compound  symmetry  system  expt.  functional  remark  result
VMoGe4  Cmmm  1 + 1 superlattice  -  DFT (PBEsol)  -  N(E) within ~0.4 eV of EF 0.387 states/eV per atom; G_VRH 128.6 GPa; Young's modulus E in the Hill approximation 305.8 GPa; ν (Hill average) 0.189; longitudinal wave velocity of the polycrystalline aggregate 6.356 km s⁻¹; speed of sound (shear waves, polycrystal) 3.935 km s⁻¹
chalcopyrite ZnSnP2  I-42d  -  a = 5.651 Å, density = 4.52 g/cm³ (chalcopyrite, 298 K, X-ray)  HSE06 hybrid DFT  -  lattice parameter a 5.666 Å; c 11.34 Å; volumetric mass density 4.490 g/cm³; ⟨dNN⟩ 2.427 Å; mean separation ⟨d⟩ between phosphorus and its 4 closest neighbors 2.455 Å
1T-NbSe2  P-3m1  -  NbSe2 (P63/mmc): band gap = 0 eV (a metal, no gap)  OFR2  -  computed VBM–CBM gap 0.0 eV
ZrIr2Si  Cmcm  -  -  DFT (PBEsol)  -  V/N 15 Å^3/atom
YbPdPtPb  P4/mmm  1 + 1 superlattice  -  DFT (PBEsol)  doubtful: two programs disagree under PBEsol  N(E) within ~0.4 eV of EF 0.376 states/eV per atom
Ca2ZrSiO6  P4/mmm  1 + 1 superlattice  -  vdW-DF3-opt1  doubtful  hole effective mass mh* harmonically averaged over directions 1.249 m₀
FePtMn2Co2Ni2  Amm2  1 + 1 superlattice  -  DFT (PBEsol)  -  net spin moment 1.3 μB per atom
Mg2TiVIr2Zn2  P-4m2  1 + 1 superlattice  -  r2SCAN meta-GGA  -  formation enthalpy -0.4 eV per atom
CoNiAu2Cu2In2  P-4m2  1 + 1 superlattice  -  r2SCAN meta-GGA  not the ground state  net spin moment 0.2 μB per atom
Rh10SnPb  Cmmm  1 + 1 superlattice  -  DFT (PBEsol)  -  formation enthalpy 0.0 eV per atom
Nb3Rh  Pm-3n  -  -  DFT (PBEsol)  -  formation enthalpy -0.3 eV per atom
KCuC2  P4/mmm  -  -  DFT (PBEsol)  -  formation enthalpy 0.4 eV per atom
MgHfZrIn  Pmmm  2 + 2 superlattice  -  HISS  -  N(E) within ~0.4 eV of EF 0.627 states/eV per atom
PbAt2  -  sheet, two layers, turned 180°, At over a deeper At  -  SCAN+rVV10  -  valence band maximum below the vacuum level 6.0 eV
Zr4In2AlGa  Cmmm  2 + 2 superlattice  -  r2SCAN meta-GGA  -  mean separation ⟨d⟩ between gallium and its 12 closest neighbors 3.074 Å
2H-AgGaO2  -  -  AgGaO2 (Pna21): volume = 13.59 Å³/atom (293 K, diffraction)  PBEsol+D3  -  V/N 12 Å^3/atom
MoWO6  P3  2 + 2 superlattice  -  DFT (PBEsol)  -  formation enthalpy -2.0 eV per atom
Cs3RbK2Bi2  P3m1  -  -  OFR2  doubtful: the gap is so narrow that the bands may be crossed or inverted  computed VBM–CBM gap 0.1 eV
TiNb4In  Amm2  -  -  r2SCAN meta-GGA  -  N(E) within ~0.4 eV of EF 1.063 states/eV per atom
Li2AuSb  F-43m  -  volume = 16.71 Å³/atom (diffraction)  PET-MAD-S 1.6 (machine-learned potential)  -  V/N 18 Å^3/atom
Ca2GeSiN4  I-4  -  -  r2SCAN meta-GGA  -  computed VBM–CBM gap 4.3 eV
Zn2InGaP2O2  Pm  1 + 1 superlattice  -  revTPSS  -  N(E) within ~0.4 eV of EF 0.101 states/eV per atom
MnPtNi2  I-4m2  -  -  SevenNet-0 (machine-learned potential)  not the ground state  single-crystal elastic constant C44 43.14 GPa; frequency of the highest optical mode at Γ in the computed cell 199.8 cm⁻¹; ν (Hill average) 0.377; longitudinal wave velocity of the polycrystalline aggregate 3.809 km s⁻¹; speed of sound (shear waves, polycrystal) 1.693 km s⁻¹; elastic Debye temperature θD 243.8 K
HfZrCu2SnSiP2  P-4m2  2 + 2 superlattice  -  PET-MAD-S 1.6 (machine-learned potential)  -  bulk modulus B0 128 GPa
BaHOCl  P63mc  -  -  HSE06 hybrid DFT  -  volumetric mass density 3.569 g/cm³; ⟨dNN⟩ 1.899 Å; lattice parameter a 4.445 Å; c 10.32 Å; mean separation ⟨d⟩ between chlorine and its 13 closest neighbors 3.365 Å
K2BiSbS2Te2  P21/m  2 + 2 superlattice  -  HSE06 hybrid DFT  -  computed VBM–CBM gap 1.4 eV
V2Pd  P4/nmm  -  -  PET-OMat-S (machine-learned potential)  -  single-crystal elastic constant C44 48.00 GPa; frequency of the highest optical mode at Γ in the computed cell 306.9 cm⁻¹; ν (Hill average) 0.382; longitudinal wave velocity of the polycrystalline aggregate 5.332 km s⁻¹; speed of sound (shear waves, polycrystal) 2.333 km s⁻¹; elastic Debye temperature θD 324.7 K
IrGe  P63/mmc  -  IrGe (Pnma): formation enthalpy = -66.21 kJ/mol (direct synthesis calorimetry)  optB88-vdW  doubtful: it includes the strain energy of another functional's geometry  formation enthalpy -0.2 eV per atom
Mg2Cd2Hg2S4TeSe  Cm  2 + 2 superlattice  -  HSE06 hybrid DFT  -  hole effective mass mh* harmonically averaged over directions 0.387 m₀
wurtzite MgS  -  -  -  DFT (PBEsol)  -  average electron effective mass 0.25 m₀
orthorhombic MnCoGe  -  -  -  DFT-LDA  -  589 nm reflectivity 51.12 %; real part of the complex refractive index at 589 nm 2.937; Im(ñ) at 589 nm 2.921; real part of the complex refractive index at 193 nm 1.768; Im(ñ) at 193 nm 2.144
In2SeS  Pmn21  2 + 2 superlattice  -  r2SCAN meta-GGA  -  strong-absorption onset (α = 10 μm⁻¹) 2.121 eV; 589 nm reflectivity 34.49 %; real part of the complex refractive index at 589 nm 3.793; Im(ñ) at 589 nm 0.433; real part of the complex refractive index at 193 nm 1.725; Im(ñ) at 193 nm 1.946